Mg30FeAlO32 (space group P4/mmm)
functional: r²SCAN+U
shear modulus: 128 GPa
Young's modulus: 305 GPa
Poisson ratio: 0.20
density: 3.70 g/cm³
hydrostatic bulk modulus: 167 GPa
universal anisotropy index: 0.14

ordered W₀.₅Mo₀.₅S₂ (space group P-3m1, no. 164)
functional: HSE06
theoretical band gap: 1.34 eV
observed: W0.5Mo0.5S2 (alloy, P63/mmc): band gap = 1.4 eV (photoluminescence at ambient conditions)

AgCeSrSe₂S (space group Cmcm, no. 63)
functional: r²SCAN+rVV10
mean Bader charge (Ag): 0.16 e
mean Bader charge (Sr): 1.55 e
mean Bader charge (Ce): 1.79 e
mean Bader charge (Se): -1.16 e
mean Bader charge (S): -1.19 e

In₃Mg₂Li (space group Cmmm, no. 65)
functional: r2SCAN
interband ε2 (0.5 eV): 52
interband ε2 (0.75 eV): 19
interband ε2 (1 eV): 13
interband ε2 (1.25 eV): 26
interband ε2 (1.5 eV): 22
interband ε2 (2 eV): 17

VScB₄ (space group P6/mmm, no. 191)
functional: r2SCAN
mean Bader charge (Sc): 1.49 e
mean Bader charge (V): 1.37 e
mean Bader charge (B): -0.72 e

HfNb4Sb4 (space group I4/m)
functional: r2SCAN
unscreened plasma energy of free electrons: 2.71 eV
least unscreened plasma energy over polarisations: 2.15 eV
lowest plasmon: 18.47 eV
sunlight absorbed by an opaque piece: 47 %
daylight through a 10 nm film: 26 %
width of hyperbolic range: 0.00 eV

YTeS (space group Immm, no. 71)
functional: r²SCAN+rVV10
interband ε2 (3 eV): 3.7
interband ε2 (5 eV): 9.3

NpY₃Li₄Te₈ (space group R-3m, no. 166)
functional: r²SCAN+rVV10
nearest neighbours (Li–Te): 3.00 Å
nearest neighbours (Y–Te): 3.08 Å
nearest neighbours (Np–Te): 3.13 Å

GaPd₄Mg₃ (space group I4/mmm, no. 139)
functional: r2SCAN
bulk modulus: 116 GPa

ordered Ba₀.₅Sr₀.₅Hf₀.₅Zr₀.₅O₃ (space group F-43m, no. 216)
functional: r2SCAN
elastic constant (C11): 318 GPa
elastic constant (C12): 82.4 GPa
elastic constant (C44): 88.2 GPa

Cu8TeS4 (space group Cm)
functional: r2SCAN
mean Bader charge (Cu): 0.42 e
mean Bader charge (Te): -0.19 e
mean Bader charge (S): -0.79 e

Ba₂GeS₄ (space group Pnma, no. 62)
functional: r²SCAN+rVV10
elastic constant (C11): 82.3 GPa
elastic constant (C12): 27.9 GPa
elastic constant (C13): 30.4 GPa
elastic constant (C22): 80.2 GPa
elastic constant (C23): 18.2 GPa
elastic constant (C33): 47.3 GPa

Au₃TiLa₂Ge₄ (space group P-4m2, no. 115)
functional: r2SCAN
quadrupole coupling size (Ti): 17.8 MHz
highest NQR line (Ti): 3.81 MHz

CdC₇H₂O₆·3H₂O (space group P1, no. 1)
functional: r2SCAN
field gradient Vzz (Cd): -4.21 ×10²¹ V/m²
field gradient's asymmetry (Cd): 0.98

Pu₂NpRb₂Se₆ (space group C2/m, no. 12)
functional: r²SCAN+rVV10
electrons per atom (filled shells, Rb 4p): 6.0
band centre from the valence band top (filled shells, Rb 4p): -11.14 eV
electrons per atom (filled shells, Np 6d): 2.2
electrons per atom (filled shells, Np 5f): 3.9
band centre from the valence band top (filled shells, Np 5f): -1.15 eV
electrons per atom (filled shells, Pu 6d): 2.0

type-II clathrate silicon
functional: r²SCAN shifted to the HSE06 gap
refractive index at long wavelengths: 3.03
electronic permittivity: 9.19
refractive index at 589 nm: 3.39
onset of direct absorption at 1 per μm: 2.58 eV
theoretical onset above band gap: 0.59 eV
onset of direct absorption at 10 per μm: 3.01 eV
observed: Si (diamond, Fd-3m): refractive index = 3.4 (300 K), electronic permittivity = 11.9 (298 K)

Sr2AcNpN4 (space group P2/m)
functional: r2SCAN
electrons per atom (filled shells, Np 5f): 3.8
band centre from the valence band top (filled shells, Np 5f): -1.24 eV
electrons per atom (filled shells, N 2p): 4.1
band centre from the valence band top (filled shells, N 2p): -2.15 eV

Cu₄Mg₈La (space group I4/mmm, no. 139)
functional: r2SCAN
absorption of a small sphere in water (400 to 700 nm): 19 μm²/μm³
absorption of a small sphere in water (700 to 1350 nm): 3.9 μm²/μm³

BiAuK₂ (space group Cmcm, no. 63)
functional: r²SCAN+rVV10
electrons per atom (filled shells, Bi 6p): 4.3
band centre from the valence band top (filled shells, Bi 6p): -1.33 eV

InVHfC (space group P6₃mc, no. 186)
functional: r2SCAN
plasma frequency: 2.66 eV
rms Fermi velocity: 3.10 ×10⁵ m/s
resistivity times mean free path: 24.6 ×10⁻¹⁶ Ω m²
lowest plasma frequency: 1.24 eV
highest plasma frequency: 3.14 eV
resistivity times mean free path along best axis: 17.9 ×10⁻¹⁶ Ω m²

C₅H₈O₅Zn (space group P2₁/c, no. 14)
functional: r²SCAN+rVV10
bulk modulus: 26 GPa

In₈PtSc₂ (space group P4/mmm, no. 123)
functional: r2SCAN
shear modulus: 24.7 GPa
Young's modulus: 66.6 GPa
Poisson ratio: 0.35
density: 8.08 g/cm³
hydrostatic bulk modulus: 73.3 GPa
universal anisotropy index: 0.25

C12H14N2O3S (space group P-1)
functional: r²SCAN+rVV10
mean Bader charge (C): 0.15 e
mean Bader charge (H): 0.09 e
mean Bader charge (O): -1.34 e
mean Bader charge (N): -1.44 e
mean Bader charge (S): 3.82 e

Mn₅NiO₁₂ (space group C2/m, no. 12)
functional: r²SCAN+U+rVV10 shifted to the HSE06 gap
refractive index at long wavelengths: 2.56
electronic permittivity: 6.56
refractive index at 589 nm: 2.75
birefringence at long wavelengths: 0.545
birefringence at 589 nm: 0.642
Abbe number: 9.5